Computed values

1. ScP (P63/mmc), started as NiAs type: PBEsol calculated VBM–CBM gap 0.00 eV; vs measured: ScP (Fm-3m): band gap = 1.1 eV (p to d gap)
2. tetragonal HfZrZn12In2 (I4/mmm, tetragonal), keeping the HfZrPd12In2 lattice: HSE06 calculated VBM–CBM gap 0.00 eV
3. PbBPO5 (P3121), +1.2% biaxial strain in the (10-10) plane: B3PW91 calculated VBM–CBM gap 6.33 eV
4. orthorhombic Au2Ag6Sb (Immm, orthorhombic): r2SCAN calculated VBM–CBM gap 0.00 eV
5. Zn8In (I4/mmm): PBEsol calculated VBM–CBM gap 0.00 eV
6. rhombohedral Co3Sn2S2 (R-3m, rhombohedral): r2SCAN calculated VBM–CBM gap 0.00 eV; vs measured: band gap = 0 eV (metallic, no gap)
7. hexagonal Ni2AuCuIn2 (P-6m2, hexagonal): HSE06 calculated VBM–CBM gap 0.00 eV
8. monoclinic Hf2InTe4 (P2/m, monoclinic), uniaxial [010] strain of +2%: HSE06 calculated VBM–CBM gap 0.00 eV
9. rhombohedral cadmium(II) telluride (R3m, rhombohedral): vdW-DF3-opt1 calculated VBM–CBM gap 0.58 eV; vs measured: CdTe (sphalerite, F-43m): band gap = 1.5 eV (at Γ)
10. trigonal MoSn2S6 (P-31m, trigonal): MS2 (remark: doubtful: a missing or small moment may come from starting with too little spin, or none) calculated VBM–CBM gap 0.00 eV
11. rhombohedral Zr2W3Cr (R-3m, rhombohedral): LAK calculated VBM–CBM gap 0.00 eV
12. orthorhombic ordered Cd0.2Zn0.8O (Immm, orthorhombic), uniaxial [010] strain of +1.5%: LDA calculated VBM–CBM gap 0.59 eV